We ran DFT-HSE06 on a neutral Mg monovacancy in ScMgNO (#123) (periodic cell with 32 atoms) and found that its theoretical widest gap near the Fermi level is 2.057 eV and its theoretical gap between filled and empty levels is 0.000 eV.

We ran DFT-r2SCAN on the (311) surface of L12 Pt3Sn (Pm-3m) (4.8 Å film) and found that its theoretical band gap is 0.0 eV.

When the (11-20) surface of SrAu2Cu (R-3m) (11.1 Å film) is calculated with DFT-r2SCAN, the density of states within about 0.2 eV of the Fermi level is 0.284 states/eV per atom.

When PdCs₂H₄ (#136) is calculated with WC (remark: doubtful: it includes the strain energy of another functional's geometry), the energy of formation is -0.3 eV per atom.

When the (11-20) surface of CaYTeSe (R3m) (6.3 Å film) is calculated with DFT-r2SCAN, the surface energy is 0.8 J/m².

We ran HISS on the (112̄0) surface plane of La₅NS₄ (#166) (film 7.9 angstroms in thickness) and found that its work function is 2.1 eV.

We ran PBEsol+DMFT on Al₂Fe₃Ge (#194) and found that its largest lasting moment of a d shell in the paramagnet is 1.218 μB and its largest instantaneous moment of a d shell is 2.025 μB.

When the (100) surface of ZrNi2In5 (I4/mmm) (10.8 Å film) is calculated with DFT-r2SCAN, the mean distance to the nearest neighbour is 2.707 Å, the distance between the film's outermost nuclei is 9.179 Å and the shortest distance between two atoms is 2.478 Å.

When As replacing N (site 1 of 4) in ordered Sc₀.₁₂₅In₀.₈₇₅N (#12) (1 of 16 replaced) is calculated with DFT-r2SCAN, the lattice constant a is 21.83 Å, the lattice constant b is 3.341 Å, the lattice constant c is 5.769 Å, the mean distance from the doped site to its 6 nearest neighbours is 2.521 Å and the change in volume per atom is 5.100 %.

When Sc substituting for Y in YCu2Zn3 (P6/mmm) (1 in 6) is calculated with vdW-DF2, the density of states within about 0.4 eV of the Fermi level is 0.464 states/eV per atom.

We ran r2SCAN+rVV10 on the (101) surface plane of ZnPt₄Sc₅ (#123) (film 13.0 angstroms in thickness) and found that its surface energy is 2.1 J/m².

When the (001) surface plane of CuNi (#141) (film 5.2 angstroms in thickness) is calculated with DFT-r2SCAN, the net moment is 0.4 μB per atom.

When the (010) surface plane of SnCuNb (#62) (film 7.8 angstroms in thickness) is calculated with DFT-r2SCAN, the density of states within about 0.2 eV of the Fermi level is 0.506 states/eV per atom.

When a neutral O monovacancy (site 3 of 4) in V₅Cs₂O₁₃ (#107) (periodic cell with 40 atoms) is calculated with DFT-r2SCAN (remark: doubtful), the largest spin moment on one atom is 1.294 μB.

We ran HSE06+D3(BJ) on SnHfS₂Se₂ (#12) and found that its theoretical widest gap near the Fermi level is 1.412 eV and its theoretical gap between filled and empty levels is 1.412 eV.

We ran DFT-HSE06 on ZnTl₂SiTe₄ (#121) and found that its volume is 31 Å³ per atom.

We ran DFT (LDA) on a neutral Li monovacancy (site 3 of 3) in NbLi₇O₆ (#146) (periodic cell with 28 atoms) and found that its net spin moment of the cell is 1 μB and its largest spin moment on one atom is 0.256 μB.

When Zn replacing In in InAu₂Sr (#166) (1 of 8 replaced) is calculated with DFT-HSE06, the density of states within about 0.4 eV of the Fermi level is 0.387 states/eV per atom.

When neutral interstitial O in La₈SiBi₅ (#82) (relative to the pure elements, supercell of 28 atoms) is calculated with DFT-PBEsol, the defect formation energy is -4.5 eV.

When Rb2ThPbS4 (P2/m) is calculated with r2SCAN+rVV10 (remark: doubtful: it includes the strain energy of another functional's geometry), the energy of formation is -1.7 eV per atom.

When In2Ga2Te5S (Cm) is calculated with r2SCAN+D3(BJ), the onset of strong absorption (10 per μm) is 1.734 eV, the reflectance at 589 nm is 36.80 %, the refractive index at 589 nm is 3.806, the extinction coefficient at 589 nm is 0.994, the refractive index at 193 nm is 1.472 and the extinction coefficient at 193 nm is 2.280.

When a neutral native Ca interstitial in Ca₄Sb₂S (#122) (relative to the pure elements, supercell of 28 atoms) is calculated with MACE-MPA-0 (machine-learned potential), the defect formation energy is 2.3 eV.

When a (112̄0)-oriented film of SnAuNiSb (approximately 10 Å thick, indexed in the ordered unit cell, with In on the outermost Sn sites) is calculated with rev-vdW-DF2, the density of states within about 0.2 eV of the Fermi level is 0.553 states/eV per atom.

When the (112̄0) surface plane of IrBa (#194) (film 7.9 angstroms in thickness) is calculated with DFT-r2SCAN, the surface energy is 0.9 J/m².

We ran DFT-PBEsol on Pb substituting for Sn in ZnSnAsSb (Cc) (1 in 8) and found that its substitution energy is 0.6 eV.

We ran rVV10 on As replacing Se (site 3 of 4) in WNbS₂Se₂ (#156) (1 of 16 replaced) and found that its substitution energy is 1.5 eV.

When the (10-10) surface of MgCd2Se3 (P-3m1) (3.4 Å film) is calculated with TASK, the electron affinity is 3.6 eV.

We ran DFT-HSE06 on AlGa₄InP₆ (#25) and found that its theoretical widest gap near the Fermi level is 2.207 eV and its theoretical gap between filled and empty levels is 2.207 eV.

When a neutral Ru monovacancy in RuFeLaGe₂ (#119) (periodic cell with 25 atoms) is calculated with DFT-HSE06, the density of states within about 0.4 eV of the Fermi level is 0.367 states/eV per atom, the spin polarisation near the Fermi level is 8.82 %, the net spin moment of the cell is 10.34 μB and the largest spin moment on one atom is 2.922 μB.

We ran TM on a 2D form of CoI₃ (#148) (layer count 3) and found that its hole mass (harmonic mean over directions) is 0.754 m_e.

When Fe₂P (#62) is calculated with rMS-RPBEl, the density of states within about 0.4 eV of the Fermi level is 0.800 states/eV per atom, the spin polarisation near the Fermi level is 2.59 % and the largest spin moment on one atom is 1.578 μB. Experiment gives Fe2P (P-62m) an ordered moment of 0.92 μB (single crystal, for Fe, 77 K, polarized neutron diffraction at liquid-nitrogen temperature).

When S replacing N in AuPtCa₂N (#123) (1 of 8 replaced) is calculated with DFT-r2SCAN, the lattice constant a is 5.019 Å, the lattice constant c is 3.931 Å, the mean distance from the doped site to its 2 nearest neighbours is 2.228 Å and the change in volume per atom is 3.085 %.